First-principles data

Crystal; Symmetry; Case; Theory; V/N [Å³/atom]; lab value
chromium orthophosphate; Cmcm; under an applied pressure of 15 GPa; MACE-MPA-0 (machine-learned potential); 9.8; CrPO4 (Imma) at ambient pressure: volume = 11.74 Å³/atom (diffraction)
Ga2La; Fd-3m; -; r²SCAN; 21.6; Ga2La (P6/mmm): volume = 23.72 Å³/atom (293 K, diffraction)
Ni3Ca2; P-3m1; -; MS-B86bl; 22.7; -
Pb2ScPO6; P4/mmm; -; r²SCAN; 12.1; -
burnt lime; Pm-3m; under an applied pressure of 4 GPa; GGA-PBEsol; 11.7; CaO (Fm-3m) at ambient pressure: volume = 13.97 Å³/atom (293 K, diffraction)
SnPd2SrP; I4mm; under biaxial strain of -2.4% in the (001) plane; GGA-PBEsol; 19.7; -
Cd2Cu2Cs2Se3S; Cm; uniaxial strain ∥ [100]: +2.25%; HSE; 30.6; -
MoLi3O3F3; R3; -; r²SCAN; 10.1; -
MgZnGa2Al2O8; Imm2; -1.5% biaxial strain in the (001) plane; GGA-PBEsol; 9.8; -
Pt7Ag; R-3m; under an applied pressure of 7.5 GPa; EAM (force field); 14.7; -
Au15Pt; P-6m2; -; EAM (force field); 16.9; -
Cu2GeSe3; Cmc21; -0.5% biaxial strain in the (010) plane; PET-OMat-S (machine-learned potential); 22.1; unstrained Cu2GeSe3 (Cc): volume = 21.48 Å³/atom (293 K, diffraction)
Ga2In2BAs5; Cm; uniaxial strain ∥ [100]: +1%; r²SCAN; 22.9; -
Ga5CoU; P4/mmm; -; r2SCAN+rVV10+SOC; 16.6; volume = 17.21 Å³/atom (diffraction)
CaVCrB6; Imm2; +0.8% biaxial strain in the (001) plane; GGA-PBEsol; 9.4; -
In2LaTlCl6; R3; -; MACE-MPA-0 (machine-learned potential); 38.0; -